Calculated properties

Al2BGa3N6 [P3m1]; PET-OMAD-S (machine-learned potential); shear modulus (Hill average) 73.55 GPa; Young's modulus (Hill average) 196.8 GPa; elastic constant C11 287.9 GPa; elastic constant C12 199.7 GPa; elastic constant C13 101.5 GPa; elastic constant C33 444.1 GPa
ZrO2 (zirconium(IV) oxide) [P4_2/nmc]; PET-OMat-S (machine-learned potential); shear modulus (Hill average) 58.31 GPa; Young's modulus (Hill average) 156.9 GPa; elastic constant C11 348.4 GPa; elastic constant C12 207.1 GPa; elastic constant C13 55.65 GPa; elastic constant C33 256.1 GPa; vs measured: Young's modulus = 205 GPa (298 K, partially stabilised with 3 mol% Y2O3); ZrO2 (monoclinic, P21/c): shear modulus = 97 GPa (polycrystal, extrapolated to zero porosity)
ordered In0.5Ga0.5P0.625As0.375 [Cm]; SevenNet-l3i5 (machine-learned potential); shear modulus (Hill average) 34.88 GPa; Young's modulus (Hill average) 87.42 GPa; Poisson's ratio (Hill average) 0.253; Vickers hardness (empirical estimate) 5.267 GPa; longitudinal speed of sound in a polycrystal 4.736 km/s; transverse speed of sound in a polycrystal 2.723 km/s
Ti2TaNbAl12 [Pmmm]; SevenNet-l3i5 (machine-learned potential); shear modulus (Hill average) 35.51 GPa; Young's modulus (Hill average) 97.20 GPa; Poisson's ratio (Hill average) 0.369; longitudinal speed of sound in a polycrystal 6.157 km/s; transverse speed of sound in a polycrystal 2.807 km/s; elastic Debye temperature 374.1 K
cubic perovskite calcium titanium trioxide; DFT-PBEsol; shear modulus (Hill average) 110.8 GPa; Young's modulus (Hill average) 278.1 GPa; elastic constant C11 366.2 GPa; elastic constant C12 100.8 GPa; elastic constant C44 98.22 GPa; vs measured: CaTiO3 (perovskite, Pnma): shear modulus = 104 GPa (isotropic aggregate)
SSeZr [P3m1]; rev-vdW-DF2; shear modulus (Hill average) 24.37 GPa; Young's modulus (Hill average) 59.50 GPa; elastic constant C11 121.3 GPa; elastic constant C12 25.31 GPa; elastic constant C13 9.12 GPa
Ag2Sc2TeSe3 [Fmm2], on the lattice of Ag2In2TeSe3; DFT-PBEsol; shear modulus (Hill average) 7.50 GPa; Young's modulus (Hill average) 21.36 GPa; Poisson's ratio (Hill average) 0.424; longitudinal speed of sound in a polycrystal 3.424 km/s; transverse speed of sound in a polycrystal 1.242 km/s
Ru (elemental ruthenium) [Fm-3m]; GFN1-xTB (tight binding); shear modulus (Hill average) 150.8 GPa; Young's modulus (Hill average) 366.5 GPa; elastic constant C11 346.8 GPa; elastic constant C12 148.6 GPa; elastic constant C44 199.7 GPa; Poisson's ratio (Hill average) 0.215; vs measured: Ru (P63/mmc): shear modulus = 190.9 GPa (single crystal, 295 K), Young's modulus = 412 GPa (approximate); Ru (hcp, P63/mmc): Poisson's ratio = 0.25 (298 K, annealed)
B1 scandium(III) nitride; DFT-PBE; shear modulus (Hill average) 155.0 GPa; Young's modulus (Hill average) 369.0 GPa; energy relative to the P63/mmc structure -101.1 meV/atom; Poisson's ratio (Hill average) 0.191; longitudinal speed of sound in a polycrystal 9.771 km/s; transverse speed of sound in a polycrystal 6.041 km/s
LiPtIn2 [Fm-3m]; PET-OMat-S (machine-learned potential); shear modulus (Hill average) 29.97 GPa; Young's modulus (Hill average) 80.38 GPa; elastic constant C11 101.0 GPa; elastic constant C12 75.90 GPa; elastic constant C44 52.94 GPa; Poisson's ratio (Hill average) 0.341
CuO2Zn [P3m1]; MACE-MPA-0 (machine-learned potential); shear modulus (Hill average) 23.14 GPa; Young's modulus (Hill average) 65.42 GPa; elastic constant C11 164.3 GPa; elastic constant C12 123.5 GPa; elastic constant C13 96.90 GPa; elastic constant C33 173.0 GPa
CuTi [R-3m]; EAM (force field) (remark: doubtful: it relaxed to a cell whose proportions differ from the given one's by over 8%); shear modulus (Hill average) 29.03 GPa; Young's modulus (Hill average) 78.65 GPa; energy relative to the P-6m2 structure 7.71 meV/atom; Poisson's ratio (Hill average) 0.355; longitudinal speed of sound in a polycrystal 4.577 km/s; transverse speed of sound in a polycrystal 2.171 km/s; vs measured: CuTi (amorphous): Young's modulus = 96.7 GPa (293 K), Poisson's ratio = 0.36 (293 K)
cubic boron nitride; rev-vdW-DF2; shear modulus (Hill average) 386.0 GPa; Young's modulus (Hill average) 864.1 GPa; energy relative to the P-6m2 structure -5.07 meV/atom; vs measured: shear modulus = 409 GPa (cubic), Young's modulus = 850 GPa (cubic, ceramic, 298 K)
Al2BiLaO6 [P-3m1]; MACE-MPA-0+D3(BJ) (machine-learned potential); shear modulus (Hill average) 28.43 GPa; Young's modulus (Hill average) 80.42 GPa; elastic constant C11 151.8 GPa; elastic constant C12 149.5 GPa; elastic constant C13 144.4 GPa; elastic constant C33 289.6 GPa
CaSnO3 [Pm-3m], on the lattice of PbSnO3; DFT-PBE; shear modulus (Hill average) 74.30 GPa; Young's modulus (Hill average) 184.7 GPa; elastic constant C11 238.0 GPa; elastic constant C12 60.35 GPa; elastic constant C44 65.94 GPa; vs measured: unstrained CaSnO3 (Pnma): shear modulus = 89.3 GPa (powder, ultrasonic interferometry)
SrCa [R-3m]; PET-OMat-S (machine-learned potential); shear modulus (Hill average) 6.10 GPa; Young's modulus (Hill average) 15.89 GPa; energy relative to the Pmma structure 1.21 meV/atom; Poisson's ratio (Hill average) 0.303; longitudinal speed of sound in a polycrystal 3.139 km/s; transverse speed of sound in a polycrystal 1.667 km/s